Simulation summary

r2SCAN run on CaRu₄Sn₆ in I4̄2m, #121, gallium on the tin site (Ga_Sn) (site 1 of 2), sublattice concentration 1/18 finished: D(E) averaged from about 0.4 eV below to about 0.4 eV above EF = 0.712 states/eV per atom
HSE06 run on Sn₃SeTe₂ in P3̄m1, #164, sulfur on the selenium site (S_Se), sublattice concentration 1/4 (remark: doubtful: the cells may differ in a second way, such as a distortion that only some of them made, so their differences needn't come from the stated change) finished: calculated largest energy gap near the Fermi level = 0.366 eV, calculated E_LUMO − E_HOMO = 0.366 eV
PBEsol run on Ir₂Rh in P4/mmm, #123, neutral rhodium vacancy defect (Vac_Rh), Ir-rich case, periodic cell with 54 atoms finished: defect formation enthalpy ΔHf = 2.30 eV
BLYP run on KNaTeBr₆ in P312, #149, neutral argon interstitial (Arᵢ), 27-atom cell, chemical potentials of the pure elements (remark: doubtful: it includes the strain energy of another functional's geometry) finished: defect formation enthalpy ΔHf = 0.67 eV
PBEsol run on ZrTi₆Si₄ in R3̄m, #166 finished: D(E) averaged from about 0.4 eV below to about 0.4 eV above EF = 0.969 states/eV per atom
r2SCAN run on Ti3GaO in Cmcm finished: a-axis lattice constant = 3.110 Å, lattice constant b = 10.54 Å, lattice constant c = 8.228 Å, calculated density = 5.649 g/cm³, mean nearest-neighbour (NN) spacing = 2.214 Å, average distance between Ga and its 8 nearest neighbours = 2.657 Å; vs expt.: a = 3.095, b = 10.644, c = 8.321 Å (on the paper's own axes)
LDA run on Ti₂Ir (100) surface in I4/mmm, #139, t_film = 7.6 Å finished: calculated energy gap = 0.00 eV
PBEsol run on SrCoGe₂ (112̄0) surface in R3̄m, #166, t_film = 8.0 Å (remark: doubtful) finished: net magnetization = 0.00 Bohr magnetons per atom